GGA-PBE gives orthorhombic NiZnSn₈ (space group C222) ((100) in-plane biaxial strain of +0.75%) a computed VBM–CBM gap of 0.0 eV.
GGA-PBE predicts that InNaO (space group P4/mmm) has a single-crystal elastic constant C13 of 18.94 GPa, a single-crystal elastic constant C33 of 202.9 GPa, a single-crystal elastic constant C44 of 33.57 GPa, a Hill-averaged Poisson ratio of 0.196, a vL (polycrystal) of 4.284 km s⁻¹ and a transverse wave speed cT in a polycrystalline solid of 2.633 km s⁻¹.
GFN1-xTB (tight binding) gives monoclinic Si₄Ge₃Sn (space group Cm) (under uniaxial strain of +0.8% in the [010] direction) a cell volume per atom of 24 Å3/atom.
DFT-LDA predicts that trigonal RuNi (space group P3m1) has an E_f of 0.2 eV atom⁻¹.
MS2 gives orthorhombic Sn (space group Pmmn) (remark: doubtful: it includes the strain energy of another functional's geometry) a relative energy vs. the Pm-3m polymorph of -48.38 meV atom⁻¹.
HSE06 hybrid DFT gives monoclinic GeSi₂O₆ (space group C2) (+1% biaxial strain in (001), no Poisson relaxation) a computed VBM–CBM gap of 6.8 eV.
vdW-DF-cx gives orthorhombic Ba₂ZrTiO₆ (space group Pmm2) a computed VBM–CBM gap of 2.3 eV. In the lab, Ba2ZrTiO6 (alloy, Pm-3m) shows a band gap of 3.3 eV (diffuse reflectance).
SevenNet-0+D3(BJ) (machine-learned potential) predicts that In3TeSeS (space group Cm) (at 4.5 GPa) has a cell volume per atom of 27 Å3/atom.
GGA-PBE gives monoclinic MgCdZn₂Te₄ (space group Pm) an electron band mass of 0.10 mₑ.
PET-MAD-S 1.6 (machine-learned potential) predicts that monoclinic ZnI₂O₆ (space group P2₁) ((001) in-plane biaxial strain of +1.5%) has a cell volume per atom of 15 Å3/atom.
PET-OMat-S (machine-learned potential) predicts that cubic PbLaNi₂S₆ (space group Fm-3m) has an E_f of -0.5 eV atom⁻¹.
r2SCAN meta-GGA predicts that hexagonal HfMo₂N₃ (space group P6₃/mmc) (+3% biaxial strain in (11-20), no Poisson relaxation) has a computed VBM–CBM gap of 0.0 eV.
rev-vdW-DF2 predicts that tetragonal PbSn₅O₆ (space group P4mm) ((001) in-plane biaxial strain of +3%) has a cell volume per atom of 19 Å3/atom.
PBE+D3(BJ) gives monoclinic CuAlCl₂Br₂ (space group Cm) (uniaxial strain ∥ [010]: +2%, transverse dimensions constant) (remark: doubtful) a hole effective mass (harmonic mean over directions) of 2.888 mₑ.
GW (G0W0 from PBE) predicts that hexagonal SnMoS₄ (space group P-6m2) (uniaxial strain ∥ [0001]: +4.5%, transverse dimensions constant) has a computed VBM–CBM gap of 0.5 eV.
r2SCAN meta-GGA gives rhombohedral GaBN₂ (space group R3m) (at 5 GPa) a volume change of -1.931 %.
vdW-DF-cx gives Sc2H3Br3 (space group R32) an E_f of -1.3 eV atom⁻¹.
r²SCAN+D3(BJ)-ATM gives tetragonal Ba₃Zr₂S₇ (space group I4/mmm) ((001) in-plane biaxial strain of -0.8%) a hole effective mass (harmonic mean over directions) of 0.822 mₑ, a strain energy of 1.623 meV atom⁻¹ and a direction-averaged in-plane stress σip (positive for tension) of -1.246 GPa.
GGA-PBE gives CrNbC2 (space group R-3m) an E_f of -0.2 eV atom⁻¹.
PET-MAD-S 1.6 (machine-learned potential) predicts that Ga4AlSb5 (space group R3m) (remark: without LO-TO splitting) has a highest-frequency Γ mode without LO–TO splitting of 320 1/cm.
GW (G0W0 from PBE) gives rhombohedral Al₂InGaO₆ (space group R3) (at 6 GPa) a computed direct band gap of 5.653 eV.
r2SCAN meta-GGA gives monoclinic CaZrO₃ (space group Cm) a lattice parameter a of 14.09 Å, a lattice parameter b of 3.354 Å, a unit-cell parameter c of 8.455 Å, a crystal density of 4.551 g cm⁻³, an avg. NN distance rNN of 2.093 Å and an interaxial angle β in the conventional cell of 100.7 degrees. Experimentally, CaZrO3 (perovskite type, Pnma) has a density of 4.621 g/cm³ (X-ray cell volume).
LAK gives AuAlTe2 (space group P-3m1) a density of electronic states g(E) within roughly 0.2 eV on either side of the Fermi level of 0.336 states/eV per atom and a ⟨vF⟩ of 5.230 10⁵ m/s.
GGA-PBEsol predicts that InGa2P3 (space group I-4m2) has a computed direct band gap of 1.144 eV.
LAK gives Zr3C2 (space group P63/mmc) (remark: doubtful: it includes the strain energy of another functional's geometry) an E_f of -0.8 eV atom⁻¹.
GGA-PBEsol gives hexagonal Ti₃Al (space group P6₃/mmc) (remark: without LO-TO splitting) a highest-frequency Γ mode without LO–TO splitting of 323 1/cm.
r2SCAN meta-GGA gives monoclinic NiCu (space group C2/m) (under uniaxial strain of +2.4% in the [010] direction) (remark: doubtful) a density of electronic states g(E) within roughly 0.2 eV on either side of the Fermi level of 1.039 states/eV per atom.
LAK predicts that hexagonal ZnPbSi (space group P6₃/mmc) (remark: doubtful) has a density of electronic states g(E) within roughly 0.2 eV on either side of the Fermi level of 0.465 states/eV per atom.
PBE+D3 gives monoclinic GeSi₉C₂ (space group Pm) a density of electronic states g(E) within roughly 0.4 eV on either side of the Fermi level of 0.086 states/eV per atom.
GGA-PBE predicts that monoclinic SnGeSi₄O₁₂ (space group C2) (remark: doubtful) has a hole effective mass (harmonic mean over directions) of 3.158 mₑ.
GGA-PBE gives S (space group P3121) a G_Hill of 3.70 GPa, a polycrystalline Young's modulus (Hill) of 9.26 GPa, a single-crystal elastic constant C11 of 1.70 GPa, a single-crystal elastic constant C12 of 0.60 GPa and a single-crystal elastic constant C13 of 1.02 GPa. When S (Fddd) is measured, the Young's modulus is 19.5 GPa. When S (orthorhombic, Fddd) is measured, the shear modulus is 5.3 GPa (single crystal, 298 K, isotropic average).
GGA-PBE gives trigonal Cd₂ZnS₂Se (space group P3m1) an E_f of -0.6 eV atom⁻¹.